Pb2CdZnSe4 in Pmmm by r2SCAN → computed bandgap 0.00 eV
La6As3PSe2 in C2/m by HSE06 → computed bandgap 0.00 eV
YMnCoGe2 in I-4m2 by PBEsol+DMFT → computed bandgap 0.00 eV
CSe2 in P42/mnm, +2.25% shear strain between [110] and [001] by r2SCAN+D3(BJ) → computed bandgap 2.49 eV
NbCrPt6 in P4/mmm by rev-vdW-DF2 → computed bandgap 0.00 eV
Y5CoHg4 in P4/mmm, at 1 GPa by HSE06 → computed bandgap 0.00 eV
Zr3Pt2NiGe3 in P3m1, +0.5% biaxial strain in the (11-20) plane by r2SCAN → computed bandgap 0.91 eV
Ni3AgSn3 in Cm by r2SCAN+rVV10 → computed bandgap 0.00 eV
RbLiCrO4 in P63 by B1WC → computed bandgap 4.40 eV
orthorhombic SiS2 in Ibam, +2% uniaxial strain along [001], other dimensions held by LC-ωPBE → computed bandgap 9.23 eV
HfTiMoPd in P4mm by r2SCAN → computed bandgap 0.00 eV
Ta6Co5Cu in Immm by PBEsol → computed bandgap 0.00 eV
Ti3PtAu2 in P4/mmm, on the lattice of Sc3PtAu2 by OFR2 → computed bandgap 0.00 eV
Mo4Pt5Pd in P4/mmm by LDA → computed bandgap 0.00 eV
Zr2I5F in Amm2 by HSE06+D3(BJ) → computed bandgap 0.65 eV
C10H24Cu2N4O8 in P-1 by HSE12s (remark: not the ground state) → computed bandgap 4.63 eV
BaLa5Se8 in I-4, on the lattice of BaLa5S8 by HSE06 → computed bandgap 0.00 eV
BeAg2SiS4 in P1 by PBEsol → computed bandgap 1.62 eV
antiperovskite Sc3InN, at 1.5 GPa by r2SCAN → computed bandgap 0.00 eV
hexagonal Be3N2 by DD-r2SCANH → computed bandgap 5.53 eV [observed: Be3N2 (Ia-3): band gap = 3.8 eV (film, ellipsometry)]
GeSi5C2 in Pm by HSE06 → computed bandgap 0.00 eV
Cu2In in C2/m by r2SCAN → computed bandgap 0.00 eV
RhCu2Al4 in Cmmm by LAK → computed bandgap 0.00 eV
Ge7Si4C3 in R3m, +1.6% biaxial strain in the (0001) plane by GFN1-xTB (tight binding) → computed bandgap 0.00 eV
InBPSb in P-4m2 by mBEEF → computed bandgap 0.00 eV
IrIn2 in Fm-3m, on the lattice of IrPb2 by sX-LDA → computed bandgap 0.00 eV
CuGaSeTe in R3m by MN12-L → computed bandgap 0.00 eV [observed: CuGaSeTe (I-42d): band gap = 1.4 eV (film, optical transmittance and reflectance)]
Mo4Se3Te5 in Cm by rev-vdW-DF2 → computed bandgap 0.67 eV
CaLa2ZrO6 in R3, on the lattice of CaY2ZrO6 by B1WC → computed bandgap 6.01 eV
NbTa5Mo6 in Immm, at 3 GPa by HSE12s → computed bandgap 0.00 eV
MgLa2Cu3Al4 in P-4m2, -3.6% biaxial strain in the (100) plane, other dimensions held by r2SCAN → computed bandgap 0.00 eV
Rb2MoOCl5 in I4mm by DD-r2SCANH → computed bandgap 4.62 eV